{"compound": "BiVC2", "space_group": "P63mc", "system": "sheet, 1 layer", "method": "PBE+D3(BJ)", "formation energy [eV/atom]": 1.02}
{"compound": "V2Cd2O7(1 1 0) slab", "space_group": "C2/m, #12", "system": "16.6 Å thick film", "method": "r²SCAN", "theoretical band-gap energy [eV]": 2.92}
{"compound": "Sn2Si4C3Ge3", "space_group": "Pmm2, #25", "method": "PBEsol", "DOS near EF (about ±0.4 eV) [states/eV per atom]": 0.065}
{"compound": "Al3Ga3As2PSb3(10-10) slab", "space_group": "P31m, #157", "system": "18.8 Å thick film", "method": "PBE+D3", "remark": "doubtful: it includes the strain energy of another functional's geometry", "surface energy per unit area [J/m2]": 0.59}
{"compound": "Ga3Pt2(0001) slab", "space_group": "P-3m1, #164", "system": "15.8 Å thick film", "method": "r²SCAN", "remark": "doubtful", "DOS near EF (about ±0.2 eV) [states/eV per atom]": 0.207}
{"compound": "GaInAlScO6", "space_group": "R3, #146", "method": "r2SCAN0", "theoretical band-gap energy [eV]": 5.96}
{"compound": "TiGeSb(1 0 0) slab", "space_group": "P4/nmm, #129", "system": "7.4 Å thick film", "method": "PBEsol", "average distance from each atom to its closest neighbor [Å]": 2.678, "slab thickness between the outermost nuclei [Å]": 5.594, "shortest interatomic distance [Å]": 2.578}
{"compound": "Na6SbBi", "space_group": "P-6m2", "system": "(11-20) surface, 8.0 Å film", "method": "LDA", "remark": "doubtful: it includes the strain energy of another functional's geometry", "surface energy per unit area [J/m2]": 0.47}
{"compound": "W2As3", "space_group": "C2/m, #12", "system": "Si dopant on an As site (Si_As) (site 2 of 3), 5.56% Si doping", "method": "PBE", "DOS near EF (about ±0.4 eV) [states/eV per atom]": 0.408}
{"compound": "VRu2Fe", "space_group": "Fm-3m", "system": "Ta substituting for V, 12.5% Ta", "method": "PBEsol", "DOS near EF (about ±0.4 eV) [states/eV per atom]": 0.940, "degree of spin polarisation around EF [%]": -16.96, "total spin magnetic moment of the cell [μ_B]": 33.61, "maximum atom-resolved spin moment [μ_B]": 2.940}
{"compound": "ScGeSbTe4", "space_group": "R3m, #160", "system": "Hg dopant on a Sb site (Hg_Sb), 1 out of 4", "method": "r²SCAN", "DOS near EF (about ±0.4 eV) [states/eV per atom]": 0.131}
{"compound": "CdSr5O6", "space_group": "Pmmm, #47", "system": "Pb dopant on a Sr site (Pb_Sr) (site 3 of 3), 1 out of 10", "method": "LDA (VWN)", "theoretical largest energy gap near the Fermi level [eV]": 1.558, "theoretical energy gap between occupied and unoccupied states [eV]": 1.558}
{"compound": "Al3As2Sb", "space_group": "I-4m2", "system": "neutral As-on-Sb antisite, 30-atom cell, from the pure elements", "method": "WC", "remark": "doubtful: it includes the strain energy of another functional's geometry", "energy of formation [eV]": -0.70}
{"compound": "ScAl3N4", "space_group": "P3m1", "system": "(11-20) surface, 8.0 Å film", "method": "r2SCAN+rVV10", "remark": "doubtful: it includes the strain energy of another functional's geometry", "surface energy per unit area [J/m2]": 2.06}
{"compound": "rock-salt ZnO", "space_group": "Fm-3m", "system": "(001) surface, 4.3 Å film", "method": "SevenNet-0 (machine-learned potential)", "surface energy per unit area [J/m2]": 0.56}
{"compound": "Pb2Cd2SSe3", "space_group": "Pm", "method": "PBE", "shear modulus (VRH average) [GPa]": 20.90, "Young's modulus E in the Hill approximation [GPa]": 55.36, "Poisson's ratio from the Hill-averaged bulk and shear moduli": 0.325}
{"compound": "Rh", "system": "(111) thin film, thickness of about 11 Å, with substitution of the outermost Rh by Ni", "method": "PW91", "theoretical band-gap energy [eV]": 0.00}
{"compound": "AlTiBi2O6", "space_group": "I4mm, #107", "method": "r²SCAN", "remark": "doubtful: it includes the strain energy of another functional's geometry", "enthalpy of mixing ΔH_mix from the P4mm end members BiAlO3 and BiTiO3 [meV per atom]": 6.728}
{"compound": "CuWTi", "space_group": "P3m1, #156", "system": "neutral antisite Cu on the W sublattice (Cu_W), 27-atom simulation cell, with respect to the elemental phases", "method": "r²SCAN", "energy of formation [eV]": -0.46}
{"compound": "MoCaO4(0 0 1) slab", "space_group": "I41/a, #88", "system": "11.1 Å thick film", "method": "LDA", "average distance from each atom to its closest neighbor [Å]": 1.860, "slab thickness between the outermost nuclei [Å]": 10.09, "shortest interatomic distance [Å]": 1.741}
{"compound": "Co4Rh(1 1 0) slab", "space_group": "I4/m, #87", "system": "11.9 Å thick film", "method": "RPBE", "net spin moment [μ_B/atom]": 1.58}
{"compound": "In2NiCo(1 1 0) slab", "space_group": "P4/mmm, #123", "system": "6.5 Å thick film", "method": "LDA", "average distance from each atom to its closest neighbor [Å]": 2.590, "slab thickness between the outermost nuclei [Å]": 4.637, "shortest interatomic distance [Å]": 2.520}
{"compound": "orthorhombic PtSi", "space_group": "Pnma", "system": "(010) surface, 3.6 Å film", "method": "r2SCAN+rVV10", "DOS near EF (about ±0.4 eV) [states/eV per atom]": 0.534}
{"compound": "Cs2NaScF6", "space_group": "Fm-3m", "system": "(110) surface, 9.1 Å film", "method": "LDA", "electron affinity [eV]": 2.04}
{"compound": "GaAl3N4", "space_group": "Pm-3m, #221", "system": "neutral vacancy on the N sublattice (V_N) (next to 4 Al and 2 Ga), 32-atom supercell", "method": "PBEsol", "theoretical largest energy gap near the Fermi level [eV]": 1.683, "theoretical energy gap between occupied and unoccupied states [eV]": 0.000, "measured": "GaAl3N4 (alloy, P63mc): band gap = 5.2 eV (film, doped, 295 K, photoluminescence)"}
{"compound": "B1 PbS", "method": "PBEsol", "formation energy [eV/atom]": -0.56, "measured": "formation enthalpy = -98.3 kJ/mol, or -0.509 eV/atom (galena, 298.15 K)"}
{"compound": "BaAlSiH", "space_group": "P3m1", "system": "under +0.5% of biaxial strain in the (0001) plane (on the ordered crystal's own axes)", "method": "PBE+rVV10L", "theoretical largest energy gap near the Fermi level [eV]": 0.725, "theoretical energy gap between occupied and unoccupied states [eV]": 0.725}
{"compound": "InGaMgO4", "space_group": "R3m", "system": "(11-20) surface, 6.8 Å film", "method": "LDA", "electron affinity [eV]": 4.73}
{"compound": "InGaS2", "space_group": "P-6m2", "system": "neutral Ga-on-In antisite, 32-atom cell", "method": "LDA", "remark": "doubtful", "theoretical largest energy gap near the Fermi level [eV]": 0.786}
{"compound": "MoWS2Se2", "space_group": "Pm, #6", "method": "PBE+D3(BJ)", "shear modulus (VRH average) [GPa]": 44.53, "Young's modulus E in the Hill approximation [GPa]": 106.9}
{"compound": "tetragonal GeO2(0 0 1) slab", "system": "8.7 Å thick film", "method": "PBEsol", "electron affinity [eV]": 6.66}
{"compound": "AlB4Sb5", "space_group": "Cm, #8", "system": "S dopant on a Sb site (S_Sb) (site 2 of 5), 1 out of 15", "method": "PBE", "DOS near EF (about ±0.4 eV) [states/eV per atom]": 0.161}